Simulation summary

Al3 Ga2 Mg3 Pd1(10$\bar{1}$0) slab (space group #189), 11.9 Å thick layer by PET-OMat-S (machine-learned potential) → surface energy σ 0.8 J m⁻²
La2 Ni1 O4 (space group #64) by vdW-DF2 (remark: doubtful: the moment doesn't fit the electron count, so bands are partly filled on this k-mesh) → largest atomic spin magnetic moment 1.151 Bohr magnetons [observed: ordered moment = 1.7 μB (for Ni, roughly, by neutron diffraction)]
Cd4 Mg1 O5(001) slab (space group #87), 9.2 Å thick layer by HSE12 → electron affinity (EA) 3.7 eV
As1 Sn3 Te2(001) slab (space group #12), 19.7 Å thick layer by r²SCAN+rVV10 (remark: doubtful: it includes the strain energy of another functional's geometry) → surface energy σ 0.4 J m⁻²
HfZr4CN4 (space group Imm2), (010) surface, 9.1 Å film by r²SCAN+SOC → calculated band-gap energy 0.0 eV
Al5 Cu1 Zr2 (space group #55), Ta incorporated on the Zr sublattice, 1/8 substitution by HSE06 → ΔE$_{sub}$ 1.1 eV
Sc1 Ti3 (space group #194), Hf incorporated on the Sc sublattice, 1/6 substitution by r2SCAN → ΔE$_{sub}$ -0.2 eV
Ge1 Sn1 (space group #194) by MACE-MPA-0 (machine-learned potential) → E$_{form}$ 0.0 eV atom⁻¹
Ag1 Ba1 Zn2(11$\bar{2}$0) slab (space group #160), 6.7 Å thick layer by LDA → calculated band-gap energy 0.0 eV
Al1 Cu1 Te2 (space group #122), Re incorporated on the Al sublattice, 1/8 substitution by SevenNet-0 (machine-learned potential) → ΔE$_{sub}$ 2.8 eV
Al4 Ni3 Pt1 (space group #139) by r2SCAN → mean density of states in a window of roughly ±0.4 eV centred on E$_{F}$ 0.412 states/eV per atom
C1 Mn3 Sn1 (space group #221), Cl incorporated on the C sublattice, 1/7 substitution by HSE03 → net spin magnetic moment per cell 65.4 Bohr magnetons, largest atomic spin magnetic moment 3.054 Bohr magnetons